Simulation summary

| crystal | symmetry | system | functional | remark | result | measured |
|---|---|---|---|---|---|---|
| monoclinic C7H9N | No. 15 | - | r2SCAN+D3(BJ) | without LO-TO splitting | top optical phonon 3142 cm⁻¹ | - |
| rhombohedral V3Mo3Sb2 | No. 155 | - | SevenNet-l3i5 (machine-learned potential) | - | energy of formation -0.2 eV per atom | - |
| y-Y2Si2O7 | - | under +6.75% shear between [001] and [010] | MS0 | - | calculated smallest direct gap 5.996 eV | - |
| orthorhombic TiCoSi | No. 62 | -0.8% equibiaxial strain in (001) | r²SCAN | - | lattice constant a 6.051 Å; lattice constant b 3.663 Å; lattice constant c 6.866 Å; density 5.887 g/cm³; mean distance to the nearest neighbour 2.370 Å; shortest distance from Co to its first shell of neighbours 2.261 Å | TiCoSi (Pnma): a = 6.1 Å (powder, Guinier X-ray diffraction, on the paper's own axes) |
| tetragonal Fe2B | - | - | r²SCAN | - | calculated band gap 0.0 eV | band gap 0 eV (a metal, no gap) |
| tetragonal PtTi4Al5 | No. 83 | +2.4% axial strain along [001] at fixed cross-section | HSE06 | - | calculated band gap 0.0 eV | - |
| rhombohedral La2Te2S | No. 166 | +3% equibiaxial strain in (0001) | HSE06+D3 | - | volume 37 Å³ per atom | - |
| monoclinic PdPt4 | No. 12 | uniaxially strained by -1% along [010] | SevenNet-l3i5 (machine-learned potential) | - | energy relative to the unstrained cell 0.885 meV/atom; uniaxial stress, positive in tension -1.856 GPa | - |
| Cu9In2Ge | P4/mmm | - | r²SCAN | - | energy of formation 0.0 eV per atom | - |
| β-MnB | - | uniaxially strained by -1.5% along [010] | optPBE-vdW | - | density of states within about 0.2 eV of the Fermi level 0.629 states/eV per atom; spin polarisation near the Fermi level 32.97 %; largest spin moment on one atom 1.819 μB | - |
| tetragonal Sr2OTe | No. 129 | - | HSE06 | - | calculated smallest direct gap 2.837 eV; hole mass (harmonic mean over directions) 0.714 m_e | - |
| Pb4O2TeSe | Amm2 | - | r²SCAN | - | energy of formation -0.7 eV per atom | - |